Calculated properties

With PBE+D3(BJ), we obtain for O at the F position in rutile MgF₂ in P4₂/mnm (site fraction 1/16) a net spin magnetic moment per cell of 1 μB and a maximum local spin moment of 0.963 μB.
Calculations on Li₄SrCaNb₄O₁₄ in Amm2 with MACE-MPA-0+D3(BJ) (machine-learned potential) (remark: doubtful: the cell and its end members may not have kept one structure) yield an excess enthalpy over a mechanical mixture of Cmcm Li₂SrNb₂O₇ and Cmcm Li₂CaNb₂O₇ of 2.472 meV/atom.
With DFT-PBE, we obtain for nickel silicide (NiSi) in Pmmn a density of states within about 0.4 eV of the Fermi energy of 0.270 states/eV per atom.
Calculations on a neutral Mo vacancy (site 2 of 2) in Ta2Mo2SSe7 in P3m1 (36-atom cell, from the pure elements) with PBE+D3(BJ) yield a defect formation enthalpy ΔHf of 5.5 eV.
Calculations on the (001) surface of Al in Fm-3m (22.2 Å film) with DFT-PBE (remark: doubtful: the k-mesh, or the interpolation on it, may be too coarse) yield a density of states within about 0.2 eV of the Fermi energy of 0.439 states/eV per atom.
With r2SCAN+D3(BJ), we obtain for a neutral Nb vacancy (next to 4 S and 2 Se) in NbSSe in Pm (36-atom cell, from the pure elements) a defect formation enthalpy ΔHf of 5.2 eV.
With PET-MAD-S 1.6+D3(BJ) (machine-learned potential), we obtain for zinc blende ZnTe a cell volume per atom of 28 Å^3/atom. When it is measured, the volume is 28.08 Å³/atom (diffraction).
With DFT (LDA), we obtain for rock salt CaSe in Fm3̄m a speed of sound (longitudinal, polycrystalline) of 5.197 km/s, a transverse elastic wave velocity in the polycrystal of 3.114 km/s and a Debye characteristic temperature from elastic data of 352.6 K.
Calculations on the cubic Ca₂Si (111) surface (8.3 Å thick) with PET-OMAD-S (machine-learned potential) yield a specific surface energy of 0.5 J m-2.
Calculations on MoSi2-type Hf₂Cu in I4/mmm with DFT-PBE yield a density of states within about 0.4 eV of the Fermi energy of 0.519 states/eV per atom.
With PBE+D3(BJ), we obtain for an atomically thin sheet of Bi₂Sb₂TeSe₅ an electron affinity of 4.8 eV.
With DFT (LDA), we obtain for the SiC (112̄0) surface in R3̄m (4.6 Å thick) a work function Φ of 4.6 eV. In the lab, SiC (hexagonal (listed as wurtzite), P63mc) shows a work function of 4.4 eV.